We ran LDA on Sc3CoPt2 (P4/mmm) (under biaxial strain of +1.5% in the (001) plane, other dimensions fixed) (remark: doubtful) and found that its spin polarisation near the Fermi level is -5.31 % and its largest spin moment on one atom is 0.285 μB. When Y6Sc2CN (P4/mmm) is calculated with LDA (remark: doubtful: it includes the strain energy of another functional's geometry), the formation energy is -0.35 eV per atom. We ran vdW-DF2 on SiF4 (Fdd2) and found that its calculated smallest direct gap is 7.384 eV. We ran r2SCAN on Fe2Pt3Co7 (C2/m) and found that its longitudinal speed of sound in a polycrystal is 4.953 km/s, its transverse speed of sound in a polycrystal is 2.419 km/s and its elastic Debye temperature is 349.8 K. We ran HSE06 on Co3Pd5 (P2/m) (remark: not the ground state) and found that its calculated band gap is 0.00 eV. When CsCl-type RhMn is calculated with r2SCAN, the elastic constant C44 is 104.5 GPa, the largest spin moment on one atom is 3.726 μB, the Poisson's ratio (Hill average) is 0.290, the longitudinal speed of sound in a polycrystal is 5.635 km/s, the transverse speed of sound in a polycrystal is 3.066 km/s and the elastic Debye temperature is 424.1 K. In the lab, RhMn (tetragonal CuAu (L1_0) type, P4/mmm) shows an ordered moment of 2.3 μB (for Mn, 77 K, neutron diffraction). When MgV2S4 (Pnnm) (lattice fixed to that of MgNb2S4) is calculated with HSE06, the mean distance to the nearest neighbour is 2.418 Å and the mean distance from the V site to its 6 nearest neighbours is 2.404 Å. We ran MACE-MPA-0 (machine-learned potential) on Sb4S2SeTe3 (Imm2) and found that its lowest optical phonon at the zone centre (negative if imaginary) is -111.7 cm⁻¹. We ran MACE-MPA-0 (machine-learned potential) on SnS (I4/mmm) and found that its volume is 28.2 Å³ per atom. As measured, SnS (Pnma) has a volume of 24.19 Å³/atom (diffraction). We ran PBEsol on FeSi (Pm-3m) and found that its density is 6.828 g/cm³, its mean distance to the nearest neighbour is 2.367 Å, its lattice constant a is 2.733 Å and its shortest distance from Fe to another atom is 2.367 Å. When FeSi (Pm-3m) is measured, a = 2.77 Å (film, X-ray diffraction). When FeSi (cubic, P213) is measured, the density is 6.1 g/cm³ (298 K). We ran HSE06 on CdSiN2 (I-42d) and found that its mean electron effective mass is 0.33 electron masses. When hexagonal GeSb4Te7 (+6.75% [11-20]/[1-100] shear strain) is calculated with B1WC (remark: doubtful), the calculated smallest direct gap is 0.454 eV. We ran r2SCAN on TiCu2Al (P4/mmm) (remark: without LO-TO splitting) and found that its highest zone-center phonon frequency is 293 cm⁻¹. When SiH4 (I-43m) (-0.8% biaxial strain in the (111) plane) is calculated with r2SCAN+rVV10 (remark: doubtful), the hole mass (harmonic mean over directions) is 1.243 m_e. When ZnCN2 (R-3m) (-2% uniaxial strain along [1-100]) is calculated with rev-vdW-DF2, the calculated smallest direct gap is 3.217 eV. When Fe8Co4SiGe3 (P-43m) is calculated with SevenNet-l3i5 (machine-learned potential), the formation energy is -0.24 eV per atom.